First-principles data

We ran HSE06 hybrid DFT on trigonal GaB2P2Sb (space group P3m1, No. 156) (under an applied pressure of 10 GPa) and found that its calculated electronic band gap is 0.61 eV.

When trigonal Ta3Zr2CN4 (space group P3m1, No. 156) (constrained to the Ta3Nb2CN4 lattice) is calculated with HSE06 hybrid DFT, the calculated electronic band gap is 0.00 eV.

When TiTaC2 (space group R3m) is calculated with r2SCAN+rVV10, the calculated electronic band gap is 0.00 eV.

When trigonal Al2AsSb (space group P3m1, No. 156) ((0001) in-plane biaxial strain of +1%) is calculated with r2SCAN+rVV10, the calculated electronic band gap is 0.67 eV.

When trigonal Zn4SSe3 (space group P3m1, No. 156) ((0001) in-plane biaxial strain of -1.5%) is calculated with evGW@r2SCAN, the calculated electronic band gap is 3.09 eV.

When monoclinic BaZrAs2O8 (space group C2/m, No. 12) is calculated with rev-vdW-DF2, the calculated electronic band gap is 4.00 eV.

We ran HSE06 hybrid DFT on triclinic CsHSe (space group P-1, No. 2) and found that its calculated electronic band gap is 3.70 eV.

When rhombohedral In2Ga2P3As (space group R3m, No. 160) (constrained to the In2Ga2P3Sb lattice) is calculated with GGA-PBEsol, the calculated electronic band gap is 0.18 eV.

We ran vdW-DF3-opt1 on Ba3V2O8 (space group R-3m) (at 4 GPa) and found that its calculated electronic band gap is 3.79 eV. Measurements on Ba3V2O8 (R-3m) at ambient pressure find a band gap of 3.57 eV (powder, UV-vis diffuse reflectance).

When orthorhombic SnGe5 (space group Imm2, No. 44) is calculated with vdW-DF3-opt1, the calculated electronic band gap is 0.00 eV.

We ran r2SCAN+SOC on antiperovskite Ca3SnO and found that its calculated electronic band gap is 0.00 eV.

When rhombohedral InGaSSe (space group R3m, No. 160) ((0001) in-plane biaxial strain of -1%) is calculated with HSE06+D3(BJ), the calculated electronic band gap is 1.73 eV.

We ran evGW0@PBEsol on monoclinic Mg3ZnGe4O12 (space group C2, No. 5) and found that its calculated electronic band gap is 5.12 eV.

When tetragonal InVO4 (space group I41/amd, No. 141) is calculated with B3LYP+SOC, the calculated electronic band gap is 4.40 eV.

When monoclinic K2ThCl4IBr (space group Cm, No. 8) is calculated with DD-PBE0, the calculated electronic band gap is 7.17 eV.

When orthorhombic RbKAgTiOF5 (space group Imm2, No. 44) is calculated with r2SCAN meta-GGA, the calculated electronic band gap is 2.73 eV.

We ran v2-sregTM on monoclinic LaAuTe2 (space group C2/m, No. 12) and found that its calculated electronic band gap is 0.67 eV.

When rhombohedral YInS2 (space group R-3m, No. 166) (constrained to the ScInS2 lattice) is calculated with HSE06 hybrid DFT, the calculated electronic band gap is 1.22 eV.

When WCu3 (space group Pmm2) is calculated with HSE06 hybrid DFT, the calculated electronic band gap is 0.00 eV.

When trigonal RbPbTlBr6 (space group P312, No. 149) ((11-20) in-plane biaxial strain of +0.75%) is calculated with evGW0@r2SCAN, the calculated electronic band gap is 3.64 eV.

When tetragonal Ag2CdVTe4 (space group I-42m, No. 121) is calculated with HISS (remark: doubtful: it relaxed to a cell whose proportions differ from the given one's by over 8%), the calculated electronic band gap is 0.00 eV.

When tetragonal HgMg4S5 (space group I-4m2, No. 119) is calculated with HSE06 hybrid DFT, the calculated electronic band gap is 2.92 eV.

When cubic Ba2AlTaO6 (space group Fm-3m, No. 225) is calculated with CAM-B3LYP, the calculated electronic band gap is 8.33 eV.

We ran vdW-DF2 on LaNi2Ge (space group R-3m) and found that its calculated electronic band gap is 0.00 eV.